Computed values

With r2SCAN+rVV10, we obtain for KHf2Zr2N5 (R-3m) a computed bandgap energy of 0.00 eV.
Calculations on Ra₂Ba₂O₇ (Pmma) with HSE06 hybrid DFT yield a computed bandgap energy of 4.00 eV.
With r2SCAN+U, we obtain for BiLiO₃ (Pnna) a computed bandgap energy of 1.29 eV. When BiLiO3 (Pccn) is measured, the optical gap is 1.8 eV (diffuse reflectance).
Calculations on ThNF (Pnma) with HSE06 hybrid DFT yield a computed bandgap energy of 4.46 eV. When ThNF (R-3m) is measured, the band gap is 3.0 eV (approximate experimental value).